DFT results

Calculations on La2GeI2 (R-3m) with r2SCAN+rVV10 (remark: without LO-TO splitting) yield a highest Γ-point phonon frequency of 181 cm⁻¹.

With DFT-r2SCAN, we obtain for Zr5CSb3 (P6_3/mcm) (remark: without LO-TO splitting) a highest Γ-point phonon frequency of 608 cm⁻¹.

With DFT-r2SCAN, we obtain for KScS2 (R-3m) (remark: without LO-TO splitting) a highest Γ-point phonon frequency of 336 cm⁻¹.

Calculations on KMn(CN)3 (P2_1/c) with DFT-r2SCAN (remark: without LO-TO splitting) yield a highest Γ-point phonon frequency of 2106 cm⁻¹.

With r2SCAN+rVV10, we obtain for BaSrMnSe3 (Cmcm) (remark: has imaginary modes; without LO-TO splitting) a highest Γ-point phonon frequency of 242 cm⁻¹.

With DFT-r2SCAN, we obtain for Cs2Cu3IrF12 (R-3m) (remark: has imaginary modes; without LO-TO splitting) a highest Γ-point phonon frequency of 587 cm⁻¹.

With DFT-r2SCAN, we obtain for Sr2BiTaO6 (C2/m) (remark: without LO-TO splitting) a highest Γ-point phonon frequency of 768 cm⁻¹.

With r2SCAN+U, we obtain for Cs3MnF7 (P4/mbm) (remark: without LO-TO splitting) a highest Γ-point phonon frequency of 639 cm⁻¹.

With r2SCAN+U, we obtain for mullite-type BiMn2O5 (remark: without LO-TO splitting) a highest Γ-point phonon frequency of 668 cm⁻¹.

With DFT-r2SCAN, we obtain for GaAl2(PO4)3 (C2) (remark: without LO-TO splitting) a highest Γ-point phonon frequency of 1222 cm⁻¹.

With r2SCAN+U, we obtain for monoclinic CoGeO3 (remark: without LO-TO splitting) a highest Γ-point phonon frequency of 818 cm⁻¹.

Calculations on Sr2SnSe3F2 (Pnma) with DFT-r2SCAN (remark: without LO-TO splitting) yield a highest Γ-point phonon frequency of 341 cm⁻¹.

With DFT-r2SCAN, we obtain for BiSnIrO6 (P-31c) (remark: has imaginary modes; without LO-TO splitting) a highest Γ-point phonon frequency of 648 cm⁻¹.

Calculations on Co3Fe4(PO4)6 (P-1) with r2SCAN+U (remark: without LO-TO splitting) yield a highest Γ-point phonon frequency of 1204 cm⁻¹.

Calculations on chalcopyrite BeSiAs2 with DFT-r2SCAN (remark: without LO-TO splitting) yield a highest Γ-point phonon frequency of 555 cm⁻¹.

With DFT-r2SCAN, we obtain for CaZrF6 (Cmme) (remark: has imaginary modes; without LO-TO splitting) a highest Γ-point phonon frequency of 594 cm⁻¹. In experiments on CaZrF6 (Fm-3m), the highest zone-centre phonon is 637 cm⁻¹ (powder, 295 K, micro-Raman).

Calculations on TlFeF3 (Cmmm) with r2SCAN+U (remark: without LO-TO splitting) yield a highest Γ-point phonon frequency of 406 cm⁻¹.

With r2SCAN+rVV10, we obtain for Ge2SeS (P21/m) (remark: without LO-TO splitting) a highest Γ-point phonon frequency of 313 cm⁻¹.

Calculations on zircon-type TbAsO4 with DFT-r2SCAN (remark: without LO-TO splitting) yield a highest Γ-point phonon frequency of 887 cm⁻¹. When it is measured, the highest zone-centre phonon is 888 cm⁻¹ (polarised Raman).

Calculations on K3Co2F7 (C2) with r2SCAN+U (remark: without LO-TO splitting) yield a highest Γ-point phonon frequency of 456 cm⁻¹.

Calculations on LaNi2In (Pmma) with DFT-r2SCAN (remark: without LO-TO splitting) yield a highest Γ-point phonon frequency of 231 cm⁻¹.

Calculations on Ca2OTe (P4/nmm) with DFT-r2SCAN (remark: without LO-TO splitting) yield a highest Γ-point phonon frequency of 421 cm⁻¹.

Calculations on Ba2Zn2P2O (C2/m) with DFT-r2SCAN (remark: without LO-TO splitting) yield a highest Γ-point phonon frequency of 388 cm⁻¹.

With DFT-r2SCAN, we obtain for SrWON2 (Pmc2_1) (remark: has imaginary modes; without LO-TO splitting) a highest Γ-point phonon frequency of 1026 cm⁻¹.